[DFT-LDA] ordered W0.5Mo0.5PI [P-6m2]: density of states within about 0.2 eV of the Fermi energy = 0.573 states/eV per atom
[DFT-LDA] IrRuGeSi [Pmn21]: density of states within about 0.2 eV of the Fermi energy = 0.321 states/eV per atom
[DFT (PBEsol)] cubic perovskite BaMoO3 [Pm-3m]: density of states within about 0.2 eV of the Fermi energy = 0.363 states/eV per atom, G_VRH = 95.88 GPa, aggregate Young's modulus Y (VRH) = 247.7 GPa, C11 = 341.8 GPa, C12 = 126.3 GPa, C44 = 88.70 GPa; vs expt.: shear modulus 94 GPa (cubic perovskite)
[WC] NbMoPt6 [P-6m2]: density of states within about 0.2 eV of the Fermi energy = 0.581 states/eV per atom
[DFT (PBE)] LaY [P-6m2], +2.4% biaxial strain in the (0001) plane: density of states within about 0.2 eV of the Fermi energy = 1.883 states/eV per atom, average Fermi velocity = 2.710 10⁵ m/s, direction-averaged in-plane stress σip (positive for tension) = 1.507 GPa
[DFT-LDA] GaSb [R-3m] (remark: doubtful): density of states within about 0.2 eV of the Fermi energy = 0.043 states/eV per atom
[r2SCAN meta-GGA] Ni [Fm-3m]: density of states within about 0.2 eV of the Fermi energy = 1.276 states/eV per atom, average Fermi velocity = 3.433 10⁵ m/s, spin polarisation of the electronic states near the Fermi level = -77.57 %, G_VRH = 107.1 GPa, aggregate Young's modulus Y (VRH) = 276.4 GPa, C11 = 310.5 GPa; vs expt.: shear modulus 78 GPa (approximate value), Young's modulus 200 GPa (fcc), C11 248.1 GPa (single crystal, 300 K)
[r2SCAN+rVV10] ordered Ta0.25Nb0.75P [Cmmm]: density of states within about 0.2 eV of the Fermi energy = 0.700 states/eV per atom
[PBE+D3(BJ)] Hf3Te4 [R-3m], +0.75% biaxial strain in the (0001) plane: density of states within about 0.2 eV of the Fermi energy = 0.769 states/eV per atom, direction-averaged in-plane stress σip (positive for tension) = 0.711 GPa
[WC] SrCuGaP2 [I-4m2], on the lattice of BaCuGaP2 (remark: doubtful): density of states within about 0.2 eV of the Fermi energy = 0.068 states/eV per atom
[DFT-LDA] CeRuPO [P4/nmm], at 15 GPa (remark: doubtful: the average over energy may be far from the value at the Fermi level itself, and can even change the other way): density of states within about 0.2 eV of the Fermi energy = 0.918 states/eV per atom, spin polarisation of the electronic states near the Fermi level = 13.52 %
[WC] Zn4VN4 [P-43m]: density of states within about 0.2 eV of the Fermi energy = 0.370 states/eV per atom, spin polarisation of the electronic states near the Fermi level = 69.99 %, maximum atom-resolved spin moment = 0.823 μ_B
[DFT (PBEsol)] ordered HgS0.5Se0.5 [R-3m]: density of states within about 0.2 eV of the Fermi energy = 0.484 states/eV per atom, average Fermi velocity = 5.589 10⁵ m/s
[DFT-LDA] ordered Nb0.5Ta0.5TiGe2 [Pmmm], at 16 GPa: density of states within about 0.2 eV of the Fermi energy = 0.522 states/eV per atom
[AM05] Ti2AgCu [P4mm]: density of states within about 0.2 eV of the Fermi energy = 0.583 states/eV per atom, average Fermi velocity = 3.722 10⁵ m/s
[DFT (PBE)] BaSc2SnO6 [P4/mmm], on the lattice of BaAl2SnO6: density of states within about 0.2 eV of the Fermi energy = 0.306 states/eV per atom
[DFT (PBEsol)] WN [P63/mmc]: density of states within about 0.2 eV of the Fermi energy = 0.388 states/eV per atom, average Fermi velocity = 8.226 10⁵ m/s
[DFT-LDA] TaReS2Te2 [P3m1], +1.5% biaxial strain in the (0001) plane, other dimensions held: density of states within about 0.2 eV of the Fermi energy = 0.841 states/eV per atom
[DFT (PBEsol)] Nb2CSb [P63/mmc], on the lattice of Nb2CAs: density of states within about 0.2 eV of the Fermi energy = 0.405 states/eV per atom
[DFT (PBEsol)] MgPt2 [Fd-3m] (remark: doubtful): density of states within about 0.2 eV of the Fermi energy = 0.701 states/eV per atom
[LAK] PdIn [P-6m2]: density of states within about 0.2 eV of the Fermi energy = 0.450 states/eV per atom, average Fermi velocity = 7.815 10⁵ m/s
[PBE+D3] Ag2CuAl [P3m1], -0.8% uniaxial strain along [11-20]: density of states within about 0.2 eV of the Fermi energy = 0.199 states/eV per atom
[DFT (PBEsol)] SiTa [I-4m2]: density of states within about 0.2 eV of the Fermi energy = 0.514 states/eV per atom, average Fermi velocity = 6.224 10⁵ m/s
[DFT-LDA] Sn [P63/mmc]: density of states within about 0.2 eV of the Fermi energy = 0.029 states/eV per atom
[r2SCAN meta-GGA] MoP2 [C2/m], +2% uniaxial strain along [010]: density of states within about 0.2 eV of the Fermi energy = 0.245 states/eV per atom
[DFT-LDA] VSnSe4, free-standing 2D crystal, -2% uniaxial strain along a shortest lattice vector: density of states within about 0.2 eV of the Fermi energy = 0.361 states/eV per atom
[DFT (PBEsol)] Mo3FeN4 [P2/m]: density of states within about 0.2 eV of the Fermi energy = 0.598 states/eV per atom, spin polarisation of the electronic states near the Fermi level = 2.26 %, maximum atom-resolved spin moment = 2.582 μ_B
[DFT (PBE)] TiRuO4 [Cmmm], +1.5% biaxial strain in the (100) plane: density of states within about 0.2 eV of the Fermi energy = 0.591 states/eV per atom, spin polarisation of the electronic states near the Fermi level = -43.39 %, maximum atom-resolved spin moment = 0.826 μ_B, strain energy per atom = 8.163 meV/atom, direction-averaged in-plane stress σip (positive for tension) = 7.747 GPa
[DFT (PBE)] NiRh2Sn [Fm-3m]: density of states within about 0.2 eV of the Fermi energy = 1.286 states/eV per atom, average Fermi velocity = 1.785 10⁵ m/s, spin polarisation of the electronic states near the Fermi level = -74.03 %, maximum atom-resolved spin moment = 0.641 μ_B, direction-averaged Drude plasma frequency = 3.953 eV, directionally averaged resistivity–mean free path product = 10.64 10⁻¹⁶ Ω m²
[DFT (PBE)] Cr4ZnSnC2 [P-6m2]: density of states within about 0.2 eV of the Fermi energy = 0.950 states/eV per atom, spin polarisation of the electronic states near the Fermi level = -3.12 %, maximum atom-resolved spin moment = 0.504 μ_B
[DFT (PBE)] ordered RuBr1.5I1.5 [Amm2], -0.8% biaxial strain in the (100) plane: density of states within about 0.2 eV of the Fermi energy = 0.777 states/eV per atom
[DFT-LDA] MoWO5 [I4mm]: density of states within about 0.2 eV of the Fermi energy = 0.404 states/eV per atom